DFT results

We ran EAM (force field) on TiCu (P-6m2) (remark: doubtful: it relaxed to a cell whose proportions differ from the given one's by over 8%; without LO-TO splitting) and found that its top zone-centre optical mode is 282 cm^-1.
We ran DFT-PBEsol on Ca₂Cl₆Pb (No. 164) and found that its calculated VBM–CBM gap is 3.9 eV.
We ran CHGNet 0.3.0 (machine-learned potential) on layered lithium niobite (uniaxial strain ε = -1.2% along [0001]) and found that its volume is 10 Å³ per atom. Measurements on unstrained LiNbO2 (P63/mmc) find a volume of 9.66 Å³/atom (diffraction).
We ran DFT-PBE on O₆Si₂Ti (No. 21) (-2% isotropic strain within the (001) plane) and found that its distance from Ti to its farthest first-shell neighbor is 1.809 Å and its relative change in the (001) interplanar spacing is 2.449 %.
We ran DFT-PBE on Ba2TiSnO6 (Pmm2) (at 3 GPa) and found that its calculated lowest direct band-gap energy E_dir is 2.360 eV.
When α-quartz silicon dioxide (-1.2% isotropic strain within the (0001) plane) is calculated with revPBE, the CBM effective mass is 0.50 m_0. Experimentally, SiO2 (amorphous) has an electron mass of 0.5 m_e (film, tunnelling effective mass, thermally grown thin oxide, Fowler-Nordheim tunnelling).
We ran MACE-MPA-0 (machine-learned potential) on Sr3GaNbO7 (I4mm) (+2% biaxial strain in the (001) plane, other dimensions held) and found that its strain energy is 10.16 meV per atom and its average in-plane stress (tensile positive) is 5.396 GPa.
When AuCoCuFe (No. 25) ((001) biaxial strain, ε∥ = +1.6%, ε⊥ = 0) is calculated with DFT-PBE (remark: doubtful), the strain energy is 5.410 meV per atom.
We ran DFT-PBE on Ni₃Ru₇ (No. 38) (+1.6% isotropic strain within the (100) plane) and found that its a is 4.209 Å, its unit cell dimension b is 2.733 Å, its c-axis length is 23.11 Å, its ρ is 11.04 g/cm3, its mean distance to the closest neighbouring atom is 2.604 Å and its shortest bond length from Ni to its first coordination sphere is 2.559 Å.
When MoWS2Te2 (P-6m2) (-1.5% biaxial strain in the (0001) plane) is calculated with MACE-MPA-0+D3(BJ) (machine-learned potential) (remark: without LO-TO splitting), the top zone-centre optical mode is 409 cm^-1.
We ran rev-vdW-DF2 on PtSe₄W (No. 10) and found that its volume is 22 Å³ per atom.
We ran DFT-PBEsol on HLiNb₂O₆ (No. 146) (at p = 3 GPa) and found that its a is 4.819 Å, its c-axis length is 14.07 Å, its ρ is 5.102 g/cm3, its mean distance to the closest neighbouring atom is 1.731 Å, its shortest bond length from Nb to its first coordination sphere is 1.861 Å and its distance from Nb to its farthest first-shell neighbor is 2.042 Å.
When a sheet of MoSnS4 is calculated with rVV10, the calculated VBM–CBM gap is 0.0 eV.
When Nb6HgSn (Pm-3) is calculated with MACE-MPA-0 (machine-learned potential), the Hill-averaged shear modulus GH is 63.69 GPa, the E_Hill is 162.8 GPa, the C11 is 210.5 GPa, the C12 is 77.67 GPa, the C44 is 61.93 GPa and the Poisson's ratio (Hill) is 0.278.
We ran PW91 on an ultrathin sheet of Re₂SSe₃ and found that its DOS near EF (about ±0.2 eV) is 0.236 states/eV per atom.
When MnO₅Sr₃ (No. 140) is calculated with PBE+U, the E_form is -2.7 eV atom⁻¹.
We ran DFT-PBEsol on N₃Sc₂Y (No. 164) (uniaxial strain ε = -1% along [0001]) and found that its volume is 12 Å³ per atom.
When Rb4PdPtC4 (C2/m) (+4.5% shear strain between [010] and [100]) is calculated with DFT-PBEsol (remark: doubtful), the hole effective mass (harmonic mean over directions) is 0.522 m_0.
When SiSn (No. 225) is calculated with SevenNet-l3i5 (machine-learned potential), the total energy with respect to the R-3m structure is 167.6 meV per atom.
We ran DFT-PBEsol on Li₂O₆TaV (No. 146) (in the Li₂TaNbO₆ lattice) and found that its hole effective mass (harmonic mean over directions) is 1.956 m_0.
We ran PET-OMAD-S (machine-learned potential) on AgH₂Zn (No. 123) (remark: without LO-TO splitting) and found that its top zone-centre optical mode is 1783 cm^-1.
When BCu₂GaS₄ (No. 82) is calculated with PET-MAD-S 1.6 (machine-learned potential), the E_form is -0.6 eV atom⁻¹.
We ran DFT-PBE on H₇Mg₃Re (No. 194) and found that its calculated VBM–CBM gap is 2.9 eV.
When S₅Se₃Sn₄ (No. 8) (+2.25% isotropic strain within the (001) plane) is calculated with PET-MAD-S 1.6+D3(BJ) (machine-learned potential), the volume is 25 Å³ per atom.
When Ca₂MnNbO₆ (No. 14) is calculated with PBE+U, the E_form is -3.0 eV atom⁻¹.
We ran DFT (LDA) on NbS₂ (niobium disulphide) (No. 164) and found that its DOS near EF (about ±0.2 eV) is 0.517 states/eV per atom and its mean magnitude of the group velocity on the Fermi surface is 5.090 10⁵ m/s.
We ran vdW-DF-cx on Li2PbSn (P4/mmm) (+3% uniaxial strain along [110]) and found that its volume is 22 Å³ per atom.
When CaBaSn2O6 (P4/mmm) (on the lattice of CaPbSn2O6) is calculated with DFT (r2SCAN) (remark: doubtful), the hole effective mass (harmonic mean over directions) is 1.104 m_0.
We ran DFT-PBE on SnSiO4 (I41md) and found that its hole effective mass (harmonic mean over directions) is 1.476 m_0.
When Se₂TeZn₃ (No. 164) is calculated with DFT-PBEsol, the volume is 20 Å³ per atom.
We ran SevenNet-0 (machine-learned potential) on Pb₂ZrTiO₆ (lead zirconate titanate 50/50) (No. 25) (Pm before optimization) and found that its total energy with respect to the Pmm2 structure is 0.00 meV per atom.
When BaK₂S₂ (No. 164) is calculated with DFT-PBEsol (remark: doubtful), the hole effective mass (harmonic mean over directions) is 2.461 m_0, the polycrystalline transverse sound velocity is 2.185 km s⁻¹ and the Debye temperature ΘD from the average sound velocity is 229.3 K.